Simulation summary

Q: What does rev-vdW-DF2 give for MnTiTe4 (P-3m1) (under an applied pressure of 2 GPa)?
A: The density of states within about 0.2 eV of the Fermi energy is 0.623 states/eV per atom, the spin polarisation near the Fermi level is -22.59 % and the maximum local spin moment is 2.835 μ_B.

Task: estimate the HSE06+D3(BJ) result for VB2F8 (C2/m).
Answer: maximum local spin moment 2.470 μ_B

Q: What does HSE06 give for BeZn4S5 (I-4m2) (+2.4% biaxial strain in the (001) plane)?
A: The calculated band gap is 3.63 eV.

Task: estimate the AK13 result for Zr3PbO8 (I-42m).
Answer: mean electronic dielectric constant ε∞ 5.524, static refractive index n(0) averaged over directions 2.350 and birefringence n∥ − n⊥ relative to the optic axis -0.167

Q: What does HSE06 give for Zn5Cd2BeSe8 (R3m)?
A: The formation energy per atom is -0.81 eV atom⁻¹.

Q: What does optB88-vdW give for GaSBr (Pmn21) (remark: without LO-TO splitting)?
A: The top zone-centre optical mode is 341 1/cm.

Task: estimate the rVV10 result for YClBr2 (C2/m) (+1.5% biaxial strain in the (001) plane).
Answer: volume 34.1 Å^3/atom

Q: What does PBEsol+D3(BJ) give for MgLi2Cl4 (Cmmm)?
A: The mean electronic dielectric constant ε∞ is 2.903 and the static refractive index n(0) averaged over directions is 1.704.

Task: estimate the r²SCAN result for L21 InAu2Ti.
Answer: average Fermi velocity 4.370 10⁵ m/s

Q: What does GGA-PBEsol give for Zn5MgS3Te3 (P3m1)?
A: The shear modulus (VRH average) is 23.34 GPa, the E_Hill is 61.48 GPa, the elastic stiffness constant C11 is 87.76 GPa, the elastic stiffness constant C12 is 40.14 GPa, the elastic stiffness constant C13 is 33.82 GPa and the elastic stiffness constant C33 is 114.8 GPa.

Task: estimate the rVV10 result for ReNbS3Se (P3m1).
Answer: bulk modulus B0 51 GPa

Q: What does GGA-PBEsol give for Ag2Ti2ScIn (I4mm)?
A: The Poisson's ratio νH in the Hill approximation is 0.344, the longitudinal sound velocity vl (polycrystalline) is 4.534 km/s, the polycrystalline shear wave velocity is 2.209 km/s and the θD^el is 281.4 K.

Q: What does sX-LDA give for B3PAsSb (P3m1) (under an applied pressure of 2 GPa)?
A: The calculated lowest direct bandgap is 2.198 eV.

Task: estimate the PET-OMat-S (machine-learned potential) result for GaAl2PdSr2 (P-6m2).
Answer: volume 26.3 Å^3/atom

Q: What does r2SCAN+D3(BJ) give for Sb2GeO5 (Cmc21)?
A: The mean electronic dielectric constant ε∞ is 4.562 and the static refractive index n(0) averaged over directions is 2.136.

Task: estimate the GGA-PBEsol result for Zr2TiN (Immm).
Answer: Poisson's ratio νH in the Hill approximation 0.295, longitudinal sound velocity vl (polycrystalline) 6.276 km/s, polycrystalline shear wave velocity 3.383 km/s and θD^el 442.1 K

Q: What does LDA give for Ta2CuAl5 (P4/mmm)?
A: The density of states within about 0.2 eV of the Fermi energy is 0.508 states/eV per atom.

Q: What does GGA-PBEsol give for BaO4I2 (Ccce)?
A: The formation energy per atom is -1.11 eV atom⁻¹.

Task: estimate the r2SCAN+D3(BJ) result for GaAlTeSe2 (Cm).
Answer: calculated band gap 0.42 eV

Q: What does r2SCAN+rVV10 give for FeMgO2 (P4/mmm) (remark: doubtful: the run may have ended in a false, metastable or unconverged electronic or spin state)?
A: The magnetic moment per atom is 1.00 μB/atom.

Task: estimate the PET-MAD-S 1.6+D3(BJ) (machine-learned potential) result for SnGaK (P63/mmc).
Answer: shear modulus (VRH average) 19.53 GPa, E_Hill 47.04 GPa, elastic stiffness constant C11 86.06 GPa, elastic stiffness constant C12 26.75 GPa, elastic stiffness constant C13 8.04 GPa and elastic stiffness constant C33 26.45 GPa

Task: estimate the HSE06 result for Hg4SSeTe2 (R3m).
Answer: lowest optical phonon frequency at Γ (imaginary shown as negative) 17.71 1/cm

Task: estimate the r²SCAN result for Ni2SrSi2 (I4/mmm) (biaxial ε∥ = -1.2%, (001) plane).
Answer: lowest optical phonon frequency at Γ (imaginary shown as negative) 129.2 1/cm

Task: estimate the GGA-PBEsol result for Pd2InAu (P4mm).
Answer: lowest optical phonon frequency at Γ (imaginary shown as negative) 94.14 1/cm

Q: What does r²SCAN give for Mg2Be2SeTe3 (P-4m2)?
A: The lowest optical phonon frequency at Γ (imaginary shown as negative) is 40.57 1/cm.

Q: What does mBEEF give for Ti2Se (P63/mmc)?
A: The volume is 17.3 Å^3/atom.
As measured, Ti2Se (Pnnm) has a volume of 16.46 Å³/atom (diffraction).

Task: estimate the r²SCAN result for BeO (Pm-3n).
Answer: volume 8.4 Å^3/atom
Measurements on BeO (P63mc) find a volume of 6.90 Å³/atom (diffraction).

Task: estimate the r2SCAN+SOC result for BeSr2As2 (Cmc21).
Answer: volume 26.7 Å^3/atom

Q: What does BEEF-vdW give for L12 InNi3?
A: The magnetic moment per atom is 0.17 μB/atom.

Q: What does HSE06 give for AlGaB2P4 (Amm2) (biaxial ε∥ = -2%, (001) plane)?
A: The calculated band gap is 1.09 eV.

Task: estimate the SevenNet-0 (machine-learned potential) result for MoNb3C2N2 (P3m1).
Answer: shear modulus (VRH average) 117.6 GPa, E_Hill 307.6 GPa, elastic stiffness constant C11 385.7 GPa, elastic stiffness constant C12 168.0 GPa, elastic stiffness constant C13 179.4 GPa and elastic stiffness constant C33 636.4 GPa

Q: What does HSE12+SOC give for TaIr5Al4 (P4/mmm)?
A: The calculated band gap is 0.00 eV.